First-principles data

Within r2SCAN+SOC, neutral V_Ba (next to 7 Ba and 1 Sr) in triclinic Ba8 Ca1 Sr2 (P-1) (33-atom host supercell) is found to have an electronic density of states near the Fermi level (within about 0.4 eV) of 1.515 states/eV per atom.

Within DFT (PBEsol), monoclinic strontium monoaluminate (SrAl₂O₄) (C2) is found to have a formation enthalpy of -3.11 eV per atom. In experiments on SrAl2O4 (P21), the formation enthalpy is -2325 kJ/mol (298 K, Barin's thermochemical tables).

Within HSE06 hybrid DFT, a (010)-oriented film of In3 Ir1 Rh2 (thickness ≈ 13 Å, indexed as {110} in the underlying cubic cell, Tl substituted for the outermost In) is found to have a calculated band gap of 0.00 eV.

Within r2SCAN meta-GGA, monoclinic Br4 Cl2 Ir1 K2 (C2/m) is found to have an electronic density of states near the Fermi level (within about 0.2 eV) of 0.469 states/eV per atom, a spin polarization near the Fermi level of -89.40 % and a largest atomic spin magnetic moment of 0.568 μ_B.

Neutral Ga_Al (site 2 of 2) in orthorhombic Al1 Ga1 Sb2 (C222) (24-atom host supercell) was studied in HSE06 hybrid DFT, where its calculated largest energy gap near the Fermi level equals 1.232 eV and its calculated electronic gap between occupied and empty levels equals 1.232 eV.

Te3SeO8 (Pm) was studied in r2SCAN+D3(BJ), where its onset energy of strong light absorption (abs. coeff. 10/μm) equals 4.037 eV, its 589 nm reflectivity equals 15.23 %, its index of refraction at 589 nm equals 2.280, its extinction coefficient k at 589 nm equals 0.000, its index of refraction at 193 nm equals 2.096 and its extinction coefficient k at 193 nm equals 1.489.

monoclinic C3 Ti2 Zr2 (C2/m) was studied in r2SCAN+rVV10, where its average volume per atom equals 13.3 Å3/atom.

monoclinic Ca3 Cu7 Zn2 (C2/m) was studied in HSE06 hybrid DFT, where its electronic density of states near the Fermi level (within about 0.4 eV) equals 0.381 states/eV per atom.

Neutral P_S (site 1 of 3) in gamma-lithium tetrathiophosphate (32-atom host supercell) was studied in HSE06 hybrid DFT, where its calculated electronic gap between occupied and empty levels equals 1.633 eV, its total spin moment per cell equals 1 μ_B and its largest atomic spin magnetic moment equals 0.376 μ_B.

Within r2SCAN meta-GGA, neutral V_In (site 2 of 8) in rhombohedral As3 In8 Sb5 (R3m) (48-atom host supercell) (remark: doubtful: the moment doesn't fit the electron count, so bands are partly filled on this k-mesh) is found to have a total spin moment per cell of 0.759 μ_B and a largest atomic spin magnetic moment of 0.091 μ_B.

A neutral Zn vacancy in ZnCr2Te4 (Fd-3m) (28-atom cell, from the pure elements) was studied in HSE06 hybrid DFT (remark: doubtful: it includes the strain energy of another functional's geometry), where its formation energy equals 1.76 eV.

D019 Fe₃Ga was studied in r2SCAN meta-GGA, where its cell length a equals 5.161 Å and its unit cell dimension c equals 4.225 Å.

Within rev-vdW-DF2, Al_Ge in hexagonal Ba1 Ge2 Rh3 (P6/mmm) (1 out of 12) (remark: doubtful: it includes the strain energy of another functional's geometry) is found to have a substitution energy E_sub of -0.30 eV.

Ti_Fe in tetragonal iron distannide (FeSn₂) (I4/mcm) (1 out of 8) was studied in optB88-vdW (remark: not the ground state), where its electronic density of states near the Fermi level (within about 0.4 eV) equals 0.677 states/eV per atom, its spin polarization near the Fermi level equals -23.97 %, its total spin moment per cell equals 10.98 μ_B and its largest atomic spin magnetic moment equals 1.966 μ_B.

A (001)-oriented surface of orthorhombic Pt2 Ta1 (Pnma) (17.0 Å slab) was studied in DFT (PBEsol), where its specific surface energy equals 2.44 J/m².

Within HISS+SOC, a (110)-oriented surface of monoclinic As1 Ru1 Sb1 (P2₁/c) (12.4 Å slab) (remark: doubtful) is found to have a calculated minimum direct energy gap of 0.532 eV.

Within HSEsol, the (100) surface of VGeSb (P4/nmm) (5.4 Å film) is found to have an electronic density of states near the Fermi level (within about 0.2 eV) of 0.371 states/eV per atom, a spin polarization near the Fermi level of -52.53 % and a largest atomic spin magnetic moment of 2.122 μ_B.

Zn_Ga in orthorhombic silver gallate (AgGaO₂) (Pna2₁) (1 out of 8) was studied in BEEF-vdW (remark: doubtful: it includes the strain energy of another functional's geometry), where its substitution energy E_sub equals 2.55 eV.

LaO3 (Cmcm) was studied in DFT (PBEsol), where its elastic Debye temperature θ_D equals 344.6 K.

Within DFT (PBEsol), a (100)-oriented surface of orthorhombic Au3 Zr1 (Pmmn) (9.6 Å slab) is found to have a work function φ of 4.68 eV.

Within DFT (PBEsol), a (100)-oriented surface of orthorhombic thallium nickelate (TlNiO₃) (Pnma) (10.6 Å slab) is found to have an electronic density of states near the Fermi level (within about 0.2 eV) of 0.356 states/eV per atom, a spin polarization near the Fermi level of -18.95 % and a largest atomic spin magnetic moment of 0.452 μ_B.

Within r2SCAN meta-GGA, a (110)-oriented surface of orthorhombic Ca1 In4 Zn1 (Cmcm) (4.3 Å slab) is found to have a specific surface energy of 0.61 J/m².

Within PBEsol+D3(BJ), a sheet of InBr3 (C2/m) (2 layers) is found to have an ionization energy of 7.28 eV.

Within r2SCAN meta-GGA, P_N in tetragonal B1 Ca1 N1 Ru1 (P4/nmm) (1 out of 8) is found to have an electronic density of states near the Fermi level (within about 0.4 eV) of 0.349 states/eV per atom.